In the lab, TlInS2 (layered, C2/c) shows a band gap of 2.28 eV (fundamental absorption edge). HSE06 predicts that TlInS₂ (thallium indium sulfide) [P6₃/mmc] has a theoretical band gap Eg of 1.29 eV. r2SCAN predicts that Ir₃NiGe₄ [Pm] has a theoretical band gap Eg of 0.00 eV. r2SCAN gives Pb₃TlCa₄ [Im-3m] a theoretical band gap Eg of 0.00 eV. r²SCAN+U predicts that CuLi₅O₃ [Imm2] has a theoretical band gap Eg of 2.66 eV. HSE06 predicts that K14TlY10Sc5S30 [C2/m] has a theoretical band gap Eg of 3.07 eV. r2SCAN predicts that BeHfSiO5 [P1] has a theoretical band gap Eg of 5.24 eV. r²SCANh gives Li2Sn2Te3 [R-3m] a theoretical band gap Eg of 1.19 eV. HSE06 predicts that Ga₄K₄Ge₁₂Si₇ [P-43n] has a theoretical band gap Eg of 1.13 eV. HSE06 gives Li3Ba2NbP4 [P-3m1] a theoretical band gap Eg of 0.67 eV. As measured, EuO (Fm-3m) has an optical gap of 1.11 eV (rock-salt, 300 K). HSE06 predicts that rock-salt europous oxide has a theoretical band gap Eg of 0.00 eV. HSE06 gives Gd3PtP3 [P63/mmc] a theoretical band gap Eg of 0.00 eV. an optimally tuned hybrid with spin-orbit coupling predicts that ZnAg₂SiTe₄ [I-4] has a theoretical band gap Eg of 1.57 eV.